Q: What does HSE06@PBE give for Ge2STe (R3m, no. 160)?
A: The theoretical maximum gap around the Fermi energy is 0.875 eV and the theoretical gap between the highest occupied and lowest unoccupied levels is 0.875 eV.

Q: What does HSE06@PBE give for Sr4MgZnN4 (Cmmm, no. 65)?
A: The theoretical E_gap is 1.05 eV.

Q: What does PBE+rVV10L give for the ZrTiSi2(010) surface (Pmn21, no. 31) (thickness t = 13.4 Å)?
A: The electronic density of states near the Fermi level (within about 0.2 eV) is 0.574 states/eV per atom.

Task: estimate the AM05 result for the ZrNF(110) surface (F-43m, no. 216) (thickness t = 9.1 Å).
Answer: electron affinity χ 1.83 eV

Task: estimate the PBEsol result for B substituting for Si (next to 3 Ge and 1 Si) in Sn4GeSi3 (R3m) (under +1% of biaxial strain in the (0001) plane, 1 in 12).
Answer: lattice constant a 4.266 angstrom, lattice parameter c 41.81 angstrom, average distance from the dopant site to its 4 nearest neighbors 2.248 angstrom and change in cell volume per atom -0.556 %

Q: What does LDA give for the Ba2IrO4(001) surface (I4/mmm, no. 139) (thickness t = 13.1 Å)?
A: The γ_surf is 0.58 J/m².

Task: estimate the ADP (force field) result for the Nb(110) surface (thickness t = 11.5 Å).
Answer: γ_surf 1.60 J/m²
When Nb (Im-3m) is measured, the mean surface energy is 2.21 J/m² (at melting point, in vacuum, zero creep).

Task: estimate the PET-OMAD-S (machine-learned potential) result for Hg substituting for Ga (next to 6 Ga, 2 Hf and 4 Ti) in HfTiGa4 (I-4m2) (1 in 16).
Answer: substitutional energy 0.81 eV

Task: estimate the PBEsol result for arsenic on the silicon site (site 1 of 5) in Co2Ni2Si7Ge (Fmm2, no. 42) (site fraction 1/14).
Answer: electronic density of states near the Fermi level (within about 0.4 eV) 0.234 states/eV per atom

Task: estimate the optB86b-vdW result for a neutral missing selenium atom (next to 1 Hf and 2 Sn) in HfSn2Se6 (C2/m, no. 12) (relative to the pure elements, supercell of 27 atoms) (remark: doubtful: it includes the strain energy of another functional's geometry).
Answer: E_form 1.51 eV

Task: estimate the rev-vdW-DF2 result for HfPtS2Se2 (Pm, no. 6).
Answer: lattice constant a 5.923 angstrom, unit-cell edge length b 3.663 angstrom, lattice parameter c 5.978 angstrom, ρ 7.626 g/cm³, average nearest-neighbor distance 2.488 angstrom and β angle of the conventional unit cell 90.56 deg

Task: estimate the PBE+D3(BJ) result for a two-dimensional crystal of SnSSe (Cm, no. 8) (1 monolayer).
Answer: average nearest-neighbor distance 2.623 angstrom, thickness t measured between outermost atomic centres 3.253 angstrom, lattice constant a 3.743 angstrom and unit-cell edge length b 19.40 angstrom

Task: estimate the r²SCAN0 result for a neutral O vacancy in stishovite (SiO2) (P42/mnm) (under +1.5% of biaxial strain in the (001) plane, 24-atom cell).
Answer: theoretical maximum gap around the Fermi energy 5.938 eV and theoretical gap between the highest occupied and lowest unoccupied levels 5.938 eV
When undoped SiO2 (P42/mnm) is measured, the optical gap is 8.75 eV (single crystal, 290 K, optical absorption threshold).

Q: What does HSE03 give for the TiSiC2(11-20) surface (R3m, no. 160) (thickness t = 6.4 Å)?
A: The theoretical minimum direct band gap is 1.496 eV.

Q: What does LDA give for Sn4SiGe3 (Pm, no. 6)?
A: The electronic density of states near the Fermi level (within about 0.4 eV) is 0.056 states/eV per atom.

Q: What does r²SCAN+SOC give for the TiW(100) surface (Cmmm, no. 65) (thickness t = 7.8 Å)?
A: The electronic density of states near the Fermi level (within about 0.2 eV) is 1.177 states/eV per atom.

Task: estimate the HSE06@PBE result for neutral zinc on the sulfur site in Zn2SSe (P-4m2, no. 115) (32-atom simulation cell) (remark: doubtful).
Answer: net μ_spin per cell 2 μB

Task: estimate the PBEsol result for a two-dimensional crystal of Sn2Ge2SeS7 (remark: doubtful).
Answer: electron affinity χ 5.62 eV

Q: What does PBE give for a neutral N interstitial in InAl4 (I4/mmm) (25-atom cell) (remark: doubtful: the k-mesh, or the interpolation on it, may be too coarse)?
A: The electronic density of states near the Fermi level (within about 0.4 eV) is 0.390 states/eV per atom.

Q: What does RPBE give for Al substituting for Si (site 2 of 2) in GeSi5N8 (I-4) (1 in 10)?
A: The net μ_spin per cell is 0.997 μB and the maximum local spin moment is 0.064 μB.

Task: estimate the r²SCAN+D3(BJ) result for neutral oxygen in an interstitial position in SnPt2Se6 (P-3m1, no. 164) (relative to the pure elements, supercell of 36 atoms).
Answer: E_form -0.38 eV

Q: What does PET-OMat-S (machine-learned potential) give for neutral carbon in an interstitial position in gray antimony (Sb) (relative to the pure elements, supercell of 32 atoms)?
A: The E_form is 3.80 eV.

Q: What does PBE+D3 give for In2Al2P3As (Pm) (remark: doubtful: it includes the strain energy of another functional's geometry)?
A: The heat of formation is -0.38 eV/atom.

Task: estimate the PBE+D3(BJ) result for a two-dimensional crystal of VSe2 (P-3m1, no. 164) (layer count 2) (remark: not the ground state).
Answer: electronic density of states near the Fermi level (within about 0.2 eV) 0.631 states/eV per atom, spin polarization near the Fermi level -7.55 % and maximum local spin moment 0.461 μB

Q: What does PBE give for Sn3Si5 (P-43m, no. 215)?
A: The ρ is 3.991 g/cm³, the average nearest-neighbor distance is 2.492 angstrom, the lattice constant a is 5.911 angstrom, the mean bond length at the Si site for 4-fold coordination is 2.534 angstrom and the mean bond length at the Sn site for 4-fold coordination is 2.609 angstrom.

Q: What does PBEsol give for neutral hydrogen in an interstitial position in calcite-type InBO3 (40-atom simulation cell)?
A: The theoretical maximum gap around the Fermi energy is 2.429 eV and the theoretical gap between the highest occupied and lowest unoccupied levels is 0.000 eV.
Experimentally, undoped InBO3 (calcite type, R-3c) has a band gap of 5.3 eV (powder).

Task: estimate the HSE06 result for a sheet of InGaSSe (R3m) (3 layers).
Answer: theoretical minimum direct band gap 1.892 eV

Q: What does LDA give for Ge2SSe (R3m, no. 160)?
A: The lattice constant a is 3.818 angstrom and the lattice parameter c is 19.13 angstrom.

Task: estimate the HSE06 result for the NbP2(100) surface (C2/m, no. 12) (thickness t = 7.7 Å).
Answer: work function Φ 3.76 eV

Q: What does PBEsol give for the In2Te5(100) surface (I4/m, no. 87) (thickness t = 12.0 Å)?
A: The electron affinity χ is 4.41 eV.

Q: What does PBE give for the B2 CoAl(110) surface (Pm-3m, no. 221) (thickness t = 6.0 Å) (remark: doubtful: it includes the strain energy of another functional's geometry)?
A: The γ_surf is 2.20 J/m².

Q: What does r2SCAN give for the ZnGaPS(11-20) surface (R3m, no. 160) (thickness t = 7.6 Å) (remark: doubtful: it includes the strain energy of another functional's geometry)?
A: The γ_surf is 0.72 J/m².